DFT results

MgY<sub>2</sub>Te<sub>4</sub> [R-3m] | BEEF-vdW | hole effective mass m<sub>h</sub>* harmonically averaged over directions: 0.737 m0 | G<sub>Hill</sub>: 11.13 GPa | polycrystalline Young's modulus (Hill): 27.43 GPa | elastic tensor component C<sub>11</sub>: 58.78 GPa | elastic tensor component C<sub>12</sub>: 14.23 GPa
Be<sub>2</sub>Zn<sub>3</sub>S<sub>4</sub>Se [I-4m2] | PBEsol | mean atomic volume: 17.7 Å3/atom
NbSnSSe<sub>3</sub> [P3m1] | rVV10 | density of states N(E) averaged over approximately E<sub>F</sub> ± 0.2 eV: 0.675 states/eV per atom
CdHgS<sub>2</sub> [P3m1] | rev-vdW-DF2 | mean atomic volume: 26.4 Å3/atom
HfCo2Ag [P4/mmm] | PET-OMat-S (machine-learned potential) | formation enthalpy: -0.07 eV per atom
Pt<sub>6</sub>AgSb [Fm-3m], in the Pt<sub>6</sub>CuSb lattice | PET-OMat-S (machine-learned potential) (remark: without LO-TO splitting) | highest optical phonon frequency at Γ: 208 cm-1
Li<sub>2</sub>AgAuSnS<sub>4</sub> [I222] | r2SCAN | formation enthalpy: -0.54 eV per atom
Ba<sub>2</sub>CaTaSe<sub>6</sub> [C2/m] | HSE06 | calculated band-gap energy: 0.00 eV
Ga<sub>7</sub>AlS<sub>8</sub> [P3m1], +1% uniaxial deformation along [11-20] | r2SCAN+rVV10 | calculated band-gap energy: 1.60 eV
InGaSe<sub>2</sub> [I4/mcm], in the InGaTe<sub>2</sub> lattice | PET-OMAD-S (machine-learned potential) (remark: without LO-TO splitting) | highest optical phonon frequency at Γ: 244 cm-1
Mg<sub>2</sub>Ge<sub>4</sub>TeS<sub>2</sub>Se<sub>3</sub> [Cm] | r2SCANh+SOC | calculated band-gap energy: 0.94 eV
SiSbH [P3m1] | PBEsol+D3(BJ) (remark: doubtful: it relaxed to a cell whose proportions differ from the given one's by over 8%) | formation enthalpy: 0.20 eV per atom
Ga<sub>7</sub>PAs<sub>4</sub>Sb<sub>2</sub> [R3m] | HSE06 | calculated band-gap energy: 0.44 eV
MgHg7SSe7 [P3m1] | WC | calculated band-gap energy: 0.00 eV
Pb<sub>2</sub>SnI<sub>6</sub> [R-3m] | LDA | electron effective mass: 0.32 m0
Cd<sub>4</sub>Zn<sub>2</sub>Se<sub>3</sub>STe<sub>2</sub> [C2] | M06-2X | calculated band-gap energy: 3.80 eV
Zr2Zn3Al [Pmm2] | SG4 | mean atomic volume: 16.9 Å3/atom
L12 CrNi<sub>3</sub> | HSE12s (remark: doubtful: the cell isn't fully relaxed) | calculated band-gap energy: 0.00 eV
TaTe<sub>4</sub> [P4/mcc], +1.6% uniaxial deformation along [001] | r2SCAN | lattice constant a: 6.608 Å | length of lattice vector c: 7.026 Å | volumetric mass density: 7.484 g cm⁻³ | nearest-neighbor distance averaged over all atoms: 2.898 Å | shortest Ta–neighbor distance in the first coordination shell: 2.898 Å | longest Ta–X distance (X = first-shell neighbor): 2.898 Å; vs lab value: unstrained TaTe4 (P4/mcc): a = 6.51, c = 6.81 Å (powder X-ray diffraction)
Be4Se3O [P-43m] | PBEsol | elastic tensor component C<sub>44</sub>: 82.46 GPa | VRH Poisson's ratio: 0.224 | polycrystalline longitudinal sound velocity: 6.560 km s⁻¹ | aggregate shear-wave velocity V<sub>S</sub>: 3.912 km s⁻¹ | Debye temperature from elastic constants: 536.4 K
CaCdO2 [P3121] | MACE-MPA-0 (machine-learned potential) | bulk modulus: 83 GPa
Ti<sub>3</sub>Ru<sub>2</sub>PtFe<sub>3</sub>Al<sub>3</sub> [Imm2] | PBEsol | volumetric mass density: 8.420 g cm⁻³ | nearest-neighbor distance averaged over all atoms: 2.530 Å | lattice constant a: 4.189 Å | b: 12.55 Å | length of lattice vector c: 5.920 Å | average distance from Ru to its 8 nearest neighbors: 2.546 Å
NbVB<sub>8</sub> [C2/m], at 6 GPa | PBEsol | mean atomic volume: 8.2 Å3/atom
BaSrZn<sub>2</sub>Ge<sub>2</sub> [P-3m1] | MACE-MPA-0 (machine-learned potential) | mean atomic volume: 26.8 Å3/atom